According to r²SCAN+U, trigonal Rb₂LiCoF₆ (P3̄m1) has a volume per atom of 14.5 A^3/atom.

At the DD-RSH-CAM level, NaLiS (P4/nmm) shows a calculated Eg^dir − Eg (DD-RSH-CAM) of 0.00 eV.

At the r²SCAN+rVV10 level, orthorhombic Ge₃As₂S₃ (Pmn2₁) shows a formation energy per atom of -0.21 eV per atom.

Experimentally, TlCuS2 (I-42d) has a formation enthalpy of -0.2425 eV/atom (298 K, EMF with Cu4RbCl3I2 solid electrolyte). At the r²SCAN+rVV10 level, chalcopyrite TlCuS2 (I-42d) shows a formation energy per atom of -0.32 eV per atom.